We ran DFT (r2SCAN) on Pb₃Sn₂SSe₄ (space group R3m, #160) ((0001) in-plane biaxial strain of -3%) and found that its a is 4.166 Å, its c-axis lattice parameter is 54.23 Å, its density ρ is 7.376 g/cm3, its mean distance to the closest neighbouring atom is 2.986 Å, its minimum first-shell distance around Se is 2.977 Å and its longest Se bond length in the first coordination shell is 3.062 Å.

Measurements on NiAl (Pm-3m) find a volume of 11.96 Å³/atom (diffraction). We ran AM05+SOC on B2 nickel monoaluminide (space group Pm3̄m, #221) and found that its volume is 12 Å^3/atom.

We ran mBEEF on K₂VBr₆ (space group Fm3̄m, #225) (collinear AFM, moments changing sign from one (111) plane to the next) and found that its calculated electronic band gap is 0.0 eV.

When oxygen (space group Cmcm, #63) is calculated with HSE06+D3, the calculated minimum vertical band gap is 2.274 eV and the median optical excitation energy is 3.814 eV.

We ran DFT (LDA) on IrMn₃Ag₂ (space group Pm, #6) and found that its mean density of states in a window of roughly ±0.2 eV centred on E_F is 0.783 states/eV per atom, its near-E_F spin polarization is -4.90 % and its largest atomic spin magnetic moment is 3.376 Bohr magnetons.

We ran hybrid DFT (HSE06) on CsAuSe₂ (space group P4/mbm, #127) and found that its m_e* is 0.53 mₑ.

We ran DFT-PBEsol on Cs₃K₂AgSb₂ (space group R3̄m, #166) ((101̄0) in-plane biaxial strain of -1.2%) and found that its calculated electronic band gap is 1.1 eV.

When HfTi₃O₈ (space group Cm, #8) ((100) in-plane biaxial strain of -1%) is calculated with PET-OMat-S+D3(BJ) (machine-learned potential), the strain energy per atom is 2.050 meV per atom and the mean in-plane stress (negative in compression) is -2.717 GPa.

We ran HSE06+BSE on C₂H₆Cd (space group P2₁/c, #14) and found that its E_b^exc of the direct-exciton ground state is 1.090 eV, its energy of the first bright exciton is 4.140 eV and its refractive index at λ = 589 nm from the Bethe–Salpeter equation is 1.978.

We ran hybrid DFT (HSE06) on Pt2HgSn4 (space group R-3m) (remark: doubtful: it includes the strain energy of another functional's geometry) and found that its E_f is -0.4 eV/atom.

When VSn (space group P2₁3, #198) is calculated with PET-OMat-S (machine-learned potential), the volume is 18 Å^3/atom.

We ran DFT (r2SCAN) on BaSrCa₂Zn₄Sn₄ (space group C2/m, #12) and found that its E_f is -0.6 eV/atom.